Computed values

Crystal; Symmetry; System; measured; Theory; V/N [Å3/atom]
cuprite Cu2O; -; (110)-plane biaxial strain: +2%; unstrained Cu2O (Pn-3m): volume 12.97 Å³/atom (diffraction); GGA-PBEsol; 12.6
Ta2NbWRu2; Cmmm; -; -; mBEEF; 15.7
ZnO; P3m1, No. 156; -; ZnO (P63mc): volume 11.90 Å³/atom (298 K, diffraction); PET-MAD-S 1.6 (machine-learned potential); 11.8
MgAgPdZn; F-43m, No. 216; -; -; r2SCAN-L; 15.8